| compound | symmetry | case | theory | atomic volume [Å³/atom] | observed |
|---|---|---|---|---|---|
| Mo2RhCu | Pmmm | - | DFT (PBEsol) | 13.8 | - |
| GaAl₂Ag₃Au₃Y₃ | Imm2, orthorhombic | uniaxial [001] strain of +3.6% | HSE03 | 19.9 | - |
| AgAuMg₂ | Fm3̄m, cubic | - | r2SCAN+SOC | 17.5 | - |
| Cd2Mg2SeTe3 | R3m | - | PET-OMAD-S (machine-learned potential) | 32.0 | - |
| ScCdSe₂ | P4/mmm, tetragonal | - | DFT (PBEsol) | 21.5 | - |
| beta-GaSe | P6₃/mmc, hexagonal | +1% (101̄0) biaxial strain | HSE06+D3 | 25.5 | unstrained GaSe (P63/mmc): volume = 24.24 Å³/atom (diffraction) |
| ZnBeGe₂P₂As₂ | P1, triclinic | - | PET-OMat-S (machine-learned potential) | 20.4 | - |
| AlGaAsSb | P3m1, trigonal | at 2 gigapascals | DFT (r2SCAN) | 25.1 | - |
| PtTiSi | F4̄3m, cubic | at 8 gigapascals | DFT-LDA | 15.7 | - |
| Rh₂MgO₆ | P3̄1m, trigonal | - | DFT (PBEsol) | 10.6 | - |
| Zr₂Na₄Se₃S₃ | Cm, monoclinic | - | hybrid DFT (HSE06) | 23.7 | - |
| HfZrCu2 | P4mm | - | MS-B86bl | 16.8 | - |
| MoTa₇ | Cmmm, orthorhombic | - | SevenNet-l3i5 (machine-learned potential) | 18.0 | - |
| Ag₂KCsO₄ | C2, monoclinic | - | r2SCAN+D3(BJ) | 22.2 | - |
| TeSbBr | P3m1 | - | DFT-LDA | 30.7 | - |
| Zn₅SSe₄ | R3m, rhombohedral | -2.4% (112̄0) biaxial strain | DFT (r2SCAN) | 21.4 | - |
| LaNi2Si2 | I4/mmm | - | optB86b-vdW | 16.2 | - |
| Pb₄Se₅S₃ | Cm, monoclinic | - | hybrid DFT (HSE06) | 28.4 | - |
| MoCaO₄ | P2₁/c, monoclinic | - | hybrid DFT (HSE06) | 33.2 | MoCaO4 (I41/a): volume = 12.99 Å³/atom (298 K, diffraction) |
| AgPdO₂ | P2/m, monoclinic | - | Hartree-Fock | 13.7 | - |
| SnPd₂Ti | P4/mmm, tetragonal | - | optB86b-vdW | 17.0 | - |
| Mo₂Ge | P3̄m1, trigonal | - | MS2 | 15.1 | - |
| GaAl₃N₃Bi | P3m1, trigonal | - | BEEF-vdW | 15.5 | - |
| TaNbNi2 | P4/mmm | - | PET-OMat-S (machine-learned potential) | 14.3 | - |
| Mg2Sc2Cu | I4/mmm | -1.5% uniaxial strain along [100] | DFT (r2SCAN) | 20.6 | - |
| Sn₃Se₄Te₂ | P3̄m1, trigonal | - | BEEF-vdW | 31.4 | - |
| GaIn₂TeSe₂ | P3m1, trigonal | uniaxial [112̄0] strain of +0.8% | rVV10 | 31.1 | - |
| LuKSe₂ | P3̄m1, trigonal | - | PET-OMAD-S (machine-learned potential) | 27.5 | - |
| Lu₂S₂Te | Immm, orthorhombic | - | DFT (r2SCAN) | 28.2 | - |
| AcLi₂BSe₃S | Cm, monoclinic | - | PET-OMat-S+D3(BJ) (machine-learned potential) | 20.0 | - |
| TiLaAs | P4/nmm, tetragonal | - | hybrid DFT (HSE06) | 22.5 | - |
| TiZrMgO₅ | Cmc2₁, orthorhombic | at 8 gigapascals | PET-OMat-S+D3(BJ) (machine-learned potential) | 11.9 | - |